DFT results

Task: estimate the GW (G0W0 from PBE) result for NaBiSSe (R3m).
Answer: computed smallest direct gap 2.073 eV

Task: estimate the GW (G0W0 from PBE) result for HfSnO4 (No. 88) (constrained to the SnGeO4 lattice).
Answer: computed smallest direct gap 5.280 eV

Task: estimate the HSE06@PBE result for ZrSi2O6 (No. 21) (constrained to the GeSi2O6 lattice).
Answer: computed smallest direct gap 6.480 eV

Q: What does PET-OMat-S (machine-learned potential) give for Al2Mo3Ti3C4 (No. 156) ((10-10)-plane biaxial strain: -1%)?
A: The energy relative to the unstrained cell is 2.919 meV/atom and the mean in-plane stress, positive in tension is -3.881 GPa.

Task: estimate the DFT (LDA) result for a freestanding sheet of TiHfSe2Te2 (remark: doubtful).
Answer: density of states within about 0.2 eV of the Fermi level 0.298 states/eV per atom

Task: estimate the DFT-PBEsol result for CdMgHF3 (No. 63) (at 12 GPa).
Answer: lattice constant a 6.715 Å, lattice constant b 6.132 Å, lattice constant c 6.409 Å, density 4.901 g/cm³, mean distance to the nearest neighbour 1.836 Å and shortest distance from H to its first shell of neighbours 1.706 Å

Task: estimate the DFT-r2SCAN result for Si5C3Ge2 (No. 119) ((001)-plane biaxial strain: -1.5%).
Answer: strain normal to the (001) plane 1.242 %

As measured, Al3Cu2 (P-3m1) has a = 4.106, c = 5.094 Å (powder).
Q: What does DFT-PBEsol give for Al3Cu2 (No. 164)?
A: The density is 4.758 g/cm³, the mean distance to the nearest neighbour is 2.458 Å, the lattice constant a is 4.100 Å, the lattice constant c is 4.987 Å and the mean distance from the Cu site to its 11 nearest neighbours is 2.606 Å.

Q: What does DFT-PBEsol give for ZrHfN2 (No. 123) (at 6 GPa)?
A: The lattice constant a is 3.177 Å, the lattice constant c is 4.489 Å, the density is 10.91 g/cm³, the mean distance to the nearest neighbour is 2.245 Å, the shortest distance from Zr to its first shell of neighbours is 2.245 Å and the longest distance from Zr to its first shell of neighbours is 2.247 Å.

Task: estimate the DFT-PBE result for CuAgPd2 (No. 225).
Answer: mean Fermi velocity 3.437 10⁵ m/s

Task: estimate the rVV10 result for MnPtO4 (No. 65).
Answer: magnetic moment 0.51 μB per atom

Task: estimate the MACE-MPA-0 (machine-learned potential) result for Al3In2N2As3 (No. 160).
Answer: formation energy -0.22 eV per atom

Task: estimate the optB88-vdW result for molybdenum monophosphide (No. 63).
Answer: density of states within about 0.2 eV of the Fermi level 0.609 states/eV per atom and mean Fermi velocity 5.034 10⁵ m/s

Q: What does DFT-PBEsol give for Zn3HgS3Se (No. 156) (+2% [1-100] uniaxial strain)?
A: The volume is 21.6 Å³ per atom.

Q: What does PBEsol+D3(BJ) give for AlIn2AsSb2 (No. 156)?
A: The formation energy is -0.06 eV per atom.

Task: estimate the DFT (LDA) result for Al2Ga2Se3S (No. 156) (at 3 GPa).
Answer: volume 21.4 Å³ per atom

Task: estimate the DFT-r2SCAN result for SnCuAg2 (No. 156) (at 20 GPa).
Answer: change in volume -14.33 %

Q: What does r2SCAN+rVV10 give for MoWO6 (No. 31) ((010)-plane biaxial strain: +1%)?
A: The electron effective mass is 0.95 electron masses.

When ZrN (Fm-3m) is measured, the C44 is 138 GPa (rock salt), the Poisson's ratio is 0.26 and the Debye temperature is 515 K (calorimetric, heat capacity).
Q: What does DFT (LDA) give for rocksalt zirconium(III) nitride?
A: The elastic constant C44 is 130.9 GPa, the Poisson's ratio (Hill average) is 0.248, the longitudinal speed of sound in a polycrystal is 8.226 km/s, the transverse speed of sound in a polycrystal is 4.760 km/s and the elastic Debye temperature is 697.3 K.

Q: What does SCAN give for Zr2SrBaO6 (No. 25)?
A: The computed smallest direct gap is 4.060 eV.

Task: estimate the DFT-PBEsol result for SbNbO4 (No. 14) (P21/c starting geometry).
Answer: static dielectric constant 37.0

In experiments on NbAs (I41md), the highest zone-centre phonon is 268 cm⁻¹ (at room temperature, by Raman spectroscopy, on a single crystal).
Task: estimate the DFT-PBEsol result for niobium monoarsenide (No. 109) (remark: without LO-TO splitting).
Answer: highest zone-center phonon 274 cm⁻¹

Task: estimate the SevenNet-0 (machine-learned potential) result for HgGeO3 (No. 12) (remark: doubtful: it relaxed to a cell whose proportions differ from the given one's by over 8%).
Answer: formation energy -1.02 eV per atom

Task: estimate the DFT-PBE result for GeHf2O6 (No. 5) ((100)-plane biaxial strain: +3.6%).
Answer: electron effective mass 0.65 electron masses

Task: estimate the DFT-r2SCAN result for RhZnCoO4 (No. 91).
Answer: magnetic moment 0.57 μB per atom

Q: What does DFT-PBE give for Sn2Au3Cu3 (No. 166)?
A: The formation energy is 0.06 eV per atom.

Q: What does PBE0 give for GaScY2N4 (No. 166)?
A: The computed smallest direct gap is 3.128 eV.

Task: estimate the PET-OMAD-S (machine-learned potential) result for AuSbTeSe (No. 160).
Answer: bulk modulus 77 GPa

Task: estimate the DFT-PBEsol result for CoFeMn2V2Ti2 (No. 99) (+2% [001] uniaxial strain, lateral dimensions fixed).
Answer: magnetic moment 0.09 μB per atom

Task: estimate the DFT-PBE result for Ga4Al2P3As3 (Cm) (+3% uniaxial strain along [010], other dimensions held).
Answer: mean distance to the nearest neighbour 2.430 Å, shortest distance from Ga to its first shell of neighbours 2.404 Å and longest distance from Ga to its first shell of neighbours 2.507 Å

Task: estimate the DFT-HSE06 result for a sheet of CuGaTe2.
Answer: computed band gap 0.00 eV

Task: estimate the optB88-vdW result for a freestanding sheet of SnZrS2Se2 (uniaxial strain εxx = +2%, x ∥ shortest lattice vector).
Answer: electron affinity 6.04 eV